DFT results

TlCaLaMoO6 (F-43m) | PBE | volume: 14 Å³ per atom
trigonal Se (P3221), -0.8% uniaxial strain along [11-20] | PBE+D4 | volume: 24 Å³ per atom [measured: unstrained Se (P3221): volume = 27.10 Å³/atom (diffraction)]
CsO3Cl (Pnma), ε_biax = +1.2% in the (001) plane | PET-OMat-S (machine-learned potential) | volume: 25 Å³ per atom [measured: unstrained CsO3Cl (R3m): volume = 19.67 Å³/atom (298 K, diffraction)]
Sc4In3N7 (R3m) | vdW-DF | volume: 13 Å³ per atom
FeTi2CSn (P4/mmm) | MACE-MPA-0 (machine-learned potential) (remark: not the ground state) | volume: 14 Å³ per atom
HfSnO4 (Cmmm), at a pressure of 5 GPa | PET-OMat-S (machine-learned potential) | volume: 12 Å³ per atom
ZrNb2CN2 (P3m1) | PBEsol | volume: 11 Å³ per atom
Fe2AlB2 (Cmmm), ε_biax = +0.8% in the (001) plane | MACE-MPA-0 (machine-learned potential) | volume: 9 Å³ per atom [measured: unstrained Fe2AlB2 (Cmmm): volume = 9.28 Å³/atom (diffraction)]
CdI2-type HfS2, ε_biax = -1.5% in the (0001) plane | optB88-vdW | volume: 22 Å³ per atom
LaRu2Si2 (I4/mmm) | PET-OMat-S (machine-learned potential) | volume: 18 Å³ per atom
FePtNi6 (P4/mmm), uniaxially strained by -0.75% along [001] | PBE | volume: 12 Å³ per atom
D023 ZrAl3 (I4/mmm), ε_biax = +4.5% in the (001) plane | PBE | volume: 19 Å³ per atom [measured: unstrained ZrAl3 (I4/mmm): volume = 17.28 Å³/atom (diffraction)]
ordered Hf0.25Ti0.75Si (Pm), uniaxially strained by +3% along [010] | PBE | volume: 16 Å³ per atom
ordered Hf0.6Zr0.4N (R-3m) | PBEsol | volume: 12 Å³ per atom
AgCuPdSn (Pm) | vdW-DF-cx | volume: 16 Å³ per atom
NaLaHfNbO6 (F-43m) | r2SCAN | volume: 13 Å³ per atom
NaAuRe2O8 (I-4) | r2SCAN | volume: 14 Å³ per atom
TlCuO (Pmmm) | LDA | volume: 18 Å³ per atom
Lu3PtNi3Cd8 (Fm-3m) | PBE | volume: 20 Å³ per atom
PdCuAuBi (F-43m), at a pressure of 5 GPa | PET-OMAD-S (machine-learned potential) | volume: 17 Å³ per atom
antiperovskite La3InN (Pm-3m), ε_biax = -2% in the (001) plane | PBEsol | volume: 25 Å³ per atom [measured: unstrained La3InN (Pm-3m): volume = 26.96 Å³/atom (diffraction)]
ordered Sn0.125Ge0.125Si0.75 (P3m1) | PET-MAD-S 1.6 (machine-learned potential) | volume: 22 Å³ per atom
MoN (P63/mmc) | r2SCAN | volume: 10 Å³ per atom [measured: MoN (P63mc): volume = 10.01 Å³/atom (diffraction)]
AuCrTe2 (P-3m1), ε_biax = -1% in the (11-20) plane | PBE | volume: 24 Å³ per atom
WMoP2Br2 (P-6m2) | rev-vdW-DF2 | volume: 19 Å³ per atom
Sr2TiSnO6 (P4/mmm) | PET-OMAD-S+D3(BJ) (machine-learned potential) | volume: 12 Å³ per atom
MoTiNiAl6 (P2), at a pressure of 7.5 GPa | r2SCAN | volume: 14 Å³ per atom
Ag4Te3 (R-3m) | PBEsol | volume: 23 Å³ per atom
Ca2Sc2CAs2 (P-6m2), +3.6% uniaxial strain along [0001] | RPBE | volume: 25 Å³ per atom
MgGe2SnO5 (P3m1) | rev-vdW-DF2 | volume: 15 Å³ per atom
Pb5CdTe6 (C2/m), uniaxially strained by +4.5% along [010] | LAK | volume: 38 Å³ per atom
α-SnO (P4/nmm), +1.5% biaxial strain in the (001) plane | LDA | volume: 17 Å³ per atom [measured: unstrained SnO (P4/nmm): volume = 17.46 Å³/atom (diffraction)]